First-principles data

* HfZr2N [Immm]: DFT-r2SCAN lattice constant a 3.349 Å, lattice constant b 4.386 Å, lattice constant c 9.868 Å, density 8.591 g/cm³, mean distance to the nearest neighbour 2.231 Å
* ZnAl2GeN4 [I-42m]: DFT-r2SCAN lattice constant a 4.462 Å, lattice constant c 8.729 Å, density 4.739 g/cm³, mean distance to the nearest neighbour 1.893 Å
* BrF5 (bromine pentafluoride) [Cmc21], P = 3 GPa: r²SCAN+D3(BJ) lattice constant a 6.036 Å, lattice constant b 6.790 Å, lattice constant c 7.563 Å, density 3.748 g/cm³, mean distance to the nearest neighbour 1.765 Å, shortest distance from F to its first shell of neighbours 1.711 Å; vs experiment: BrF5 (Cmc21) at ambient pressure: density 3.09 g/cm³ (212 K)
* Zr2Nb [Cmcm]: DFT-PBEsol lattice constant a 4.780 Å, lattice constant b 10.46 Å, lattice constant c 4.903 Å, density 7.462 g/cm³, mean distance to the nearest neighbour 2.823 Å
* ordered Cu2ZrSe1.5S1.5 [Cm], -4.5% biaxial strain parallel to (001): DFT-r2SCAN lattice constant a 18.20 Å, lattice constant b 3.640 Å, lattice constant c 6.943 Å, density 5.582 g/cm³, mean distance to the nearest neighbour 2.319 Å, shortest distance from S to its first shell of neighbours 2.243 Å
* Li3AgCl4 [R3m], +2% biaxial strain parallel to (0001): DFT-r2SCAN lattice constant a 3.991 Å, lattice constant c 38.89 Å, density 2.511 g/cm³, mean distance to the nearest neighbour 2.389 Å, shortest distance from Li to its first shell of neighbours 2.357 Å, longest distance from Li to its first shell of neighbours 2.419 Å
* AsNO [Cc]: DFT-r2SCAN lattice constant a 7.248 Å, lattice constant b 7.056 Å, lattice constant c 4.886 Å, density 3.895 g/cm³, mean distance to the nearest neighbour 1.735 Å, mean distance from As to its 4 nearest neighbours 1.744 Å
* Ag2FeSnS4 [Fmm2]: DFT-PBEsol lattice constant a 7.754 Å, lattice constant b 7.763 Å, lattice constant c 11.60 Å, density 4.934 g/cm³, mean distance to the nearest neighbour 2.334 Å; vs experiment: Ag2FeSnS4 (hocartite, tetragonal, I-42m): density 4.77 g/cm³
* Ni3Ge [P63/mmc]: DFT-r2SCAN lattice constant a 5.023 Å, lattice constant c 4.040 Å, density 9.358 g/cm³, mean distance to the nearest neighbour 2.485 Å, shortest distance from Ni to its first shell of neighbours 2.484 Å, longest distance from Ni to its first shell of neighbours 2.519 Å
* orthorhombic indium vanadate: DFT-r2SCAN lattice constant a 5.745 Å, lattice constant b 8.524 Å, lattice constant c 6.644 Å, density 4.691 g/cm³, mean distance to the nearest neighbour 1.776 Å, mean distance from In to its 6 nearest neighbours 2.165 Å; vs experiment: a = 5.758, b = 8.53, c = 6.587 Å (powder X-ray diffraction, on the paper's own axes); InVO4 (phase not stated): density 4.61 g/cm³ (crystalline phase)
* fluorite-type barium bromide: DFT-r2SCAN lattice constant a 7.721 Å, density 4.287 g/cm³, mean distance to the nearest neighbour 3.343 Å; vs experiment: BaBr2 (Pnma): density 4.78 g/cm³ (298 K)
* LiZrSe2 [P-3m1]: DFT-r2SCAN lattice constant a 3.743 Å, lattice constant c 6.666 Å, density 5.257 g/cm³, mean distance to the nearest neighbour 2.728 Å
* HfZrCSb [P-6m2]: DFT-r2SCAN lattice constant a 3.441 Å, lattice constant c 13.80 Å, density 9.467 g/cm³, mean distance to the nearest neighbour 2.486 Å
* InAu2Bi [P1]: DFT-r2SCAN (remark: doubtful: the cell's symmetry or starting geometry may have kept it from a lower structure) lattice constant a 4.148 Å, lattice constant b 4.074 Å, lattice constant c 5.803 Å, mean distance from Bi to its 6 nearest neighbours 2.997 Å
* Ti2InGa [P4/mmm]: DFT-r2SCAN lattice constant a 2.900 Å, lattice constant c 8.172 Å, density 6.771 g/cm³, mean distance to the nearest neighbour 2.797 Å
* MgTlO6I [P312], P = 16 GPa: DFT-HSE06 lattice constant a 5.042 Å, lattice constant c 4.473 Å, density 7.615 g/cm³, mean distance to the nearest neighbour 1.899 Å, shortest distance from O to its first shell of neighbours 1.845 Å, longest distance from O to its first shell of neighbours 1.982 Å